First-principles data

Crystal & Symmetry & Case & lab value & Theory & Result \\
\hline
Heusler SnTiRu$_2$ & - & - & - & DFT-r2SCAN & lattice parameter a 6.260 Å; ρ 9.985 g/cm3; avg. NN distance r$_{NN}$ 2.711 Å; closest atom–atom distance 2.711 Å \\
Ge$_3$Si & R$\bar{3}$m & - & - & DFT-PBE & lattice parameter a 4.024 Å; unit-cell parameter c 39.36 Å \\
CuLi$_5$O$_2$S & P4/mmm & As on the S site (As$_\text{S}$), 1 in 4 & - & DFT-PBE & lattice parameter a 3.843 Å; unit-cell parameter c 7.842 Å; average nearest-neighbor distance at the 12-coordinate dopant site 2.672 Å; volumetric strain based on volume per atom 1.585 % \\
AlIn$_3$N$_4$ & R3m & - & - & DFT-PBE & lattice parameter a 3.453 Å; unit-cell parameter c 34.12 Å \\
AlIn$_4$P$_3$Sb$_2$ & R3m & - & - & DFT-PBEsol & lattice parameter a 4.284 Å; unit-cell parameter c 52.52 Å; ρ 4.910 g/cm3; avg. NN distance r$_{NN}$ 2.546 Å; closest atom–atom distance 2.364 Å \\
ZrHfSi$_2$O$_8$ & I$\bar{4}$m2 & - & - & DFT-PBEsol & lattice parameter a 6.589 Å; unit-cell parameter c 5.973 Å; ρ 5.812 g/cm3; avg. NN distance r$_{NN}$ 1.713 Å; average distance between Si and its 4 nearest neighbours 1.632 Å \\
Ir3In & Pm-3m & Cd substituting for In, 1 in 8 & - & DFT-r2SCAN & lattice parameter a 3.959 Å; average nearest-neighbor distance at the 12-coordinate dopant site 2.802 Å; volumetric strain based on volume per atom -0.102 % \\
CuYAs$_2$ & P4/nmm & - & a = 3.888, c = 9.881 Å (293 K, diffraction) & DFT-r2SCAN & lattice parameter a 3.887 Å; unit-cell parameter c 9.920 Å \\
Al$_2$GaIn$_3$N$_6$ & P3m1 & As on the N site (As$_\text{N}$) (site 4 of 6), 1 in 18 & - & DFT-PBEsol & lattice parameter a 3.366 Å; unit-cell parameter c 16.55 Å; average nearest-neighbor distance at the 4-coordinate dopant site 2.424 Å; volumetric strain based on volume per atom 3.816 % \\
PtPBr & P3m1 & - & - & r2SCAN+D3(BJ) & lattice parameter a 3.490 Å; unit-cell parameter c 6.206 Å \\
indium monoselenide & Pnnm & - & InSe (phase not stated): density 5.55 g/cm³ & DFT-PBEsol & lattice parameter a 4.464 Å; b lattice parameter 11.06 Å; unit-cell parameter c 4.134 Å; ρ 6.306 g/cm3; avg. NN distance r$_{NN}$ 2.646 Å; closest atom–atom distance 2.646 Å \\
MoNbSe$_3$Te & P3m1 & Cl on the Se site (Cl$_\text{Se}$) (site 1 of 3), 1 in 12 & - & r2SCAN+D3(BJ) & lattice parameter a 3.436 Å; unit-cell parameter c 13.09 Å; average nearest-neighbor distance at the 3-coordinate dopant site 2.524 Å; volumetric strain based on volume per atom -0.666 % \\
Rb2PtC2 & P-3m1 & N substituting for C, 1 in 12 & - & DFT-PBE & lattice parameter a 5.493 Å; unit-cell parameter c 5.217 Å; average nearest-neighbor distance at the doped site 1.221 Å; volumetric strain based on volume per atom 0.378 % \\
delafossite copper(I) aluminate & R$\bar{3}$m & Ge on the Al site (Ge$_\text{Al}$), 1 in 7 & - & DFT-PBEsol & lattice parameter a 2.858 Å; unit-cell parameter c 17.20 Å; average nearest-neighbor distance at the 6-coordinate dopant site 1.934 Å; volumetric strain based on volume per atom 2.137 % \\
AlIn$_2$Sb$_3$ & P3m1 & - & - & DFT-PBEsol & lattice parameter a 4.510 Å; unit-cell parameter c 22.32 Å \\
L10 FePt & P4/mmm & - & a = 2.724, c = 3.72 Å (diffraction); FePt (tetraferroplatinum, tetragonal, P4/mmm): density 15.16 g/cm³ & DFT-PBEsol & lattice parameter a 2.690 Å; unit-cell parameter c 3.732 Å; ρ 15.43 g/cm3; avg. NN distance r$_{NN}$ 2.664 Å; closest atom–atom distance 2.664 Å \\